Computed values

Compound, Symmetry, Case, Functional, Remark, Result, measured
Ta2NbAu, P4/mmm, -, PBEsol+DMFT, -, maximum PM-phase persistent d-shell moment 0.088 μB; largest instantaneous d-shell magnetic moment 1.692 μB; quasiparticle mass enhancement 1/Z 1.017, -
BeHg2MgTe4, I-4, -, PBEsol, -, elastic-constant Debye temperature T_D 174.8 K, -
CsPSSe2, Immm, -0.8% uniaxial strain along [100], PET-OMAD-S (machine-learned potential), without LO-TO splitting, highest-frequency Γ mode without LO–TO splitting 506 cm⁻¹, -
WNb2Mo5, I4/mmm, -, WC, -, volume 16.0 Å³ per atom, -
Cu3Al5, Amm2, -, r2SCAN, -, "near-Fermi-level density of states (DOS, window half-width ≈ 0.2 eV) 0.307 states/eV per atom", -
V4C3, C2/m, -, r2SCAN, -, volume 9.9 Å³ per atom, -
RuAu3, Pm-3m, on the lattice of RuPt3, PET-OMat-S (machine-learned potential), without LO-TO splitting, highest-frequency Γ mode without LO–TO splitting 213 cm⁻¹, -
MgBe3S2Te2, Amm2, -, PBEsol, -, lowest zone-center optical phonon frequency (negative if imaginary) 54.06 cm⁻¹, -
epsilon-Ti2N, P42/mnm, -, HSE06, -, volume 12.1 Å³ per atom, volume 12.37 Å³/atom (diffraction)
Mg2ZnBN3, P63/mmc, -, SevenNet-0 (machine-learned potential), -, E_f -0.75 eV/atom, -
SrGaSi, I41md, -, PET-MAD-S 1.6 (machine-learned potential), -, C44 43.09 GPa; Poisson's ratio from the Hill-averaged bulk and shear moduli 0.222; v_L (polycrystal) 4.807 km s⁻¹; aggregate shear-wave velocity V_S 2.874 km s⁻¹; elastic-constant Debye temperature T_D 331.4 K, -
MgLaYAl, F-43m, -, HISS, -, calculated energy gap 0.00 eV, -
KGeP, R3m, -, LDA, -, reciprocal of the direction-averaged inverse hole effective mass 0.260 m₀; G_VRH 29.10 GPa; VRH Young's modulus 71.08 GPa; C11 92.13 GPa; C12 23.18 GPa, -
Zr2CuPdAl2, C2/m, -, LDA, doubtful, volume 15.9 Å³ per atom, -
LiIrTe2, R-3m, -, r2SCAN, -, E_f -0.51 eV/atom, -
LuSi2TaO8, I-4, -, PBEsol, -, reciprocal of the direction-averaged inverse hole effective mass 1.508 m₀; G_VRH 108.2 GPa; VRH Young's modulus 282.0 GPa; C11 439.1 GPa; C12 189.7 GPa, -